Volume: calculated and measured

Ni7(TeO3)6Cl2 (R-3). Calculations give 14.8 Å³/atom with r²SCAN+U. In the lab it is 14.63 Å³/atom (293 K, diffraction).

CsReBr4 (Pbca). Calculations give 33.76 Å³/atom with r²SCAN+rVV10. Experiment gives 34.55 Å³/atom (diffraction).

C4H9Br2NO2Pb2 (P-1). Calculations give 12.93 Å³/atom with r²SCAN+rVV10. In the lab it is 13.11 Å³/atom (133 K, diffraction).

type-I clathrate K4Si23. Calculations give 20.13 Å³/atom with HSE, 20.01 Å³/atom with GGA-PBEsol, 19.58 Å³/atom with LDA, 20.46 Å³/atom with BEEF-vdW and 20.52 Å³/atom with GGA-PBE. Experiment gives 20.24 Å³/atom (diffraction).

KMnVO4 (P21/c). Calculations give 16.31 Å³/atom with r²SCAN+U. Experiment gives 14.10 Å³/atom (293 K, diffraction).

C8H8O3 (Cc). Calculations give 9.03 Å³/atom with r²SCAN+rVV10. Measurements give 9.93 Å³/atom (298 K, diffraction).

KTlCl4 (I41/a). Calculations give 33.34 Å³/atom with GGA-PBE, 30.59 Å³/atom with r²SCAN, 30.12 Å³/atom with GGA-PBEsol, 32.23 Å³/atom with HSE and 30.17 Å³/atom with PET-OMAD-S (machine-learned potential). Measurements give 30.33 Å³/atom (diffraction).

shandite-type Ni3Sn2S2. Calculations give 15.8 Å³/atom with GGA-PBEsol, 15.34 Å³/atom with LDA, 16.29 Å³/atom with r²SCAN, 16.82 Å³/atom with GGA-PBE and 16.89 Å³/atom with SevenNet-l3i5 (machine-learned potential). Measurements give 16.25 Å³/atom (diffraction) and 16.19 Å³/atom (diffraction).